| Crystal | Symmetry | System | Theory | Remark | Result | experiment |
|---|---|---|---|---|---|---|
| BAl4PSb4 | R3m | - | DFT-PBEsol | - | E_form 0.0 eV/atom | - |
| Al1 Ba2 Ga1 Ge2 Zn4 | Amm2 | cell parameters taken from Ba2Zn4AlGaSn2 | BEEF-vdW | - | mean density of states in a window of roughly ±0.2 eV centred on E_F 0.380 states/eV per atom | - |
| pyrochlore Lu2V2O7 | Fd-3m | at 12 GPa | DFT-r2SCAN | - | volume per atom 10 Å^3/atom | - |
| Ti1 Zn2 | P-62m | - | DFT-r2SCAN | doubtful: the average over energy may be far from the value at the Fermi level itself, and can even change the other way | mean density of states in a window of roughly ±0.2 eV centred on E_F 0.486 states/eV per atom | - |
| Mg4 S7 Se1 Zn4 | P3m1 | - | DFT-HSE06 | - | calculated bandgap 3.2 eV | - |
| Al1 Co1 Ge1 | P4/nmm | - | PET-OMat-S (machine-learned potential) | - | bulk modulus B 120 GPa | - |
| Cu1 La1 Mg1 P2 | P3m1 | -1.6% equibiaxial strain in (11-20) | DFT-r2SCAN | - | volume per atom 20 Å^3/atom | - |
| zinc-blende AlAs | F-43m | +1% biaxial strain in the (111) plane | HSE06+BSE | - | refractive index n at 589 nm with electron-hole interaction 3.390 | unstrained AlAs (F-43m): refractive index = 2.98 (at 870 nm) |
| L12 VIr3 | - | pressurized to 3 GPa | HSE12+SOC | - | mean density of states in a window of roughly ±0.2 eV centred on E_F 0.302 states/eV per atom; mean Fermi velocity ⟨v_F⟩ 6.724 10⁵ m/s | - |
| SiS2 | I4/mcm | - | DFT-HSE06 | - | volume per atom 18 Å^3/atom | SiS2 (I-42d): volume = 21.34 Å³/atom (diffraction) |
| TiSn2S4Se2 | P-3m1 | - | DFT-HSE06 | doubtful | m_e* 0.77 mₑ | - |
| Au2 Hf1 Ti1 | P4mm | pressurized to 5 GPa | mBEEF | - | mean density of states in a window of roughly ±0.2 eV centred on E_F 0.476 states/eV per atom; mean Fermi velocity ⟨v_F⟩ 4.679 10⁵ m/s | - |